At the DFT (PBE) level, Pb2ZrTiO6 (P4/mmm) (remark: without LO-TO splitting) shows a highest zone-center phonon of 707 cm-1.

According to GFN1-xTB (tight binding), hexagonal close-packed ruthenium (-1% biaxial strain in the (0001) plane) (remark: without LO-TO splitting) has a highest zone-center phonon of 198 cm-1.

According to PBE+D3(BJ), ordered Mo0.5W0.5S2 (P-6m2, No. 187) (-1% biaxial strain in the (0001) plane) (remark: without LO-TO splitting) has a highest zone-center phonon of 471 cm-1.

According to DFT (LDA), gallium nitride (P6_3/mmc, No. 194) (remark: without LO-TO splitting) has a highest zone-center phonon of 614 cm-1. In experiments on GaN (F-43m), the highest zone-centre phonon is 552 cm⁻¹.

At the SevenNet-0 (machine-learned potential) level, the Mg-Pb compound MgPb (P4/mmm, No. 123) (+1.2% biaxial strain in the (001) plane) (remark: doubtful: it relaxed to a cell whose proportions differ from the given one's by over 8%; without LO-TO splitting) shows a highest zone-center phonon of 133 cm-1.

According to PET-OMAD-S (machine-learned potential), MgCdHgTe3 (P3m1) (remark: without LO-TO splitting) has a highest zone-center phonon of 246 cm-1.

At the DFT (PBE) level, cesium copper aluminum iodide (Cs2CuAlI6) (Fm-3m, No. 225) (remark: without LO-TO splitting) shows a highest zone-center phonon of 189 cm-1.

At the PET-OMat-S (machine-learned potential) level, a sheet of Ti2Cl3Br3 (remark: without LO-TO splitting) shows a highest zone-center phonon of 335 cm-1.

At the CHGNet 0.3.0 (machine-learned potential) level, cubic perovskite lead zirconate (remark: without LO-TO splitting) shows a highest zone-center phonon of 440 cm-1.

According to DFT (PBEsol), lead hafnium zirconium oxide (Pb2HfZrO6) (P4/mmm, No. 123) (remark: without LO-TO splitting) has a highest zone-center phonon of 758 cm-1.

At the PET-OMAD-S (machine-learned potential) level, BaCd2P2 (P-3m1) (remark: without LO-TO splitting) shows a highest zone-center phonon of 254 cm-1. As measured, BaCd2P2 (P-3m1) has a highest zone-centre phonon of 262 cm⁻¹ (powder, Raman).

According to PET-OMAD-S (machine-learned potential), PTaO4 (Cmmm) (+1% uniaxial strain along [010]) (remark: without LO-TO splitting) has a highest zone-center phonon of 756 cm-1.

At the DFT (PBEsol) level, yttrium lutetium oxide (YLuO3) (P3m1, No. 156) (on the lattice of LaLuO3) (remark: without LO-TO splitting) shows a highest zone-center phonon of 477 cm-1.

At the DFT (PBE) level, ordered Mg0.75Zn0.25O (P-43m, No. 215) (remark: without LO-TO splitting) shows a highest zone-center phonon of 517 cm-1.

At the DFT (r2SCAN) level, antiperovskite Lu3InN (Pm-3m, No. 221) (remark: without LO-TO splitting) shows a highest zone-center phonon of 441 cm-1.

At the DFT (r2SCAN) level, rubidium nitride (RbN2) (I4/mmm, No. 139) (+1.5% biaxial strain in the (100) plane) (remark: without LO-TO splitting) shows a highest zone-center phonon of 1995 cm-1.

At the DFT (PBEsol) level, Ge1 O4 Te1 (Cmmm, No. 65) (on the lattice of SnTeO4) (remark: without LO-TO splitting) shows a highest zone-center phonon of 565 cm-1.

According to DFT (LDA), sodium thiophosphate (P-42_1c, No. 114) (at 1.5 GPa) (remark: without LO-TO splitting) has a highest zone-center phonon of 556 cm-1. Measurements on Na3PS4 (P-421c) at ambient pressure find a highest zone-centre phonon of 570 cm⁻¹ (powder, 100 K, Raman).

According to DFT (PBEsol), gamma titanium aluminide (+2% uniaxial strain along [100]) (remark: without LO-TO splitting) has a highest zone-center phonon of 310 cm-1.

According to PET-MAD-S 1.6 (machine-learned potential), silver telluride (AgTe) (F-43m, No. 216) (on the lattice of AgSe) (remark: without LO-TO splitting) has a highest zone-center phonon of 214 cm-1.

According to SevenNet-0 (machine-learned potential), ordered Sn0.1Si0.9 (I-4, No. 82) (remark: without LO-TO splitting) has a highest zone-center phonon of 415 cm-1.

According to DFT (PBEsol), K1 O1 S1 Y1 (Pmm2, No. 25) (remark: without LO-TO splitting) has a highest zone-center phonon of 425 cm-1.

According to DFT (LDA), ordered Mg0.5Zn0.5O (P-4m2, No. 115) (+1.8% shear strain between [100] and [001]) (remark: without LO-TO splitting) has a highest zone-center phonon of 561 cm-1.

At the MACE-MPA-0 (machine-learned potential) level, InAl3O6 (R3) (remark: without LO-TO splitting) shows a highest zone-center phonon of 692 cm-1.

At the MS2 level, galena (lead sulfide) (Fm-3m, No. 225) (+2.25% biaxial strain in the (001) plane) (remark: without LO-TO splitting) shows a highest zone-center phonon of 62 cm-1. In experiments on unstrained PbS (Fm-3m), the highest zone-centre phonon is 65.04 cm⁻¹ (300 K, zone-centre TO phonon).

According to DFT (PBEsol), α-quartz SiO2 (P3221) (+3.6% biaxial strain in the (0001) plane, other dimensions held) (remark: without LO-TO splitting) has a highest zone-center phonon of 1153 cm-1. Experiment gives unstrained SiO2 (P3221) a highest zone-centre phonon of 1157 cm⁻¹ (1.5 K, infrared reflectivity fit).

According to DFT (PBE), tantalum pentoxide (Cmmm, No. 65) (+1% uniaxial strain along [010]) (remark: without LO-TO splitting) has a highest zone-center phonon of 817 cm-1.

At the PET-OMat-S (machine-learned potential) level, tantalum chromium nitride (Ta3Cr3N4) (P4mm, No. 99) (remark: without LO-TO splitting) shows a highest zone-center phonon of 665 cm-1.

According to MACE-MPA-0 (machine-learned potential), SrCoOTe (Cmcm) (remark: doubtful: it relaxed to a cell whose proportions differ from the given one's by over 8%; without LO-TO splitting) has a highest zone-center phonon of 402 cm-1.

At the PET-OMAD-S (machine-learned potential) level, the Mg-Sc compound MgSc (Pm-3m, No. 221) (remark: without LO-TO splitting) shows a highest zone-center phonon of 258 cm-1.

At the DFT (r2SCAN) level, C1 Ge1 Si2 (P3m1, No. 156) (-3.6% uniaxial strain along [0001]) (remark: without LO-TO splitting) shows a highest zone-center phonon of 770 cm-1.

At the SevenNet-l3i5 (machine-learned potential) level, yttrium gallium oxide (YGaO3) (R-3c, No. 167) (remark: without LO-TO splitting) shows a highest zone-center phonon of 680 cm-1.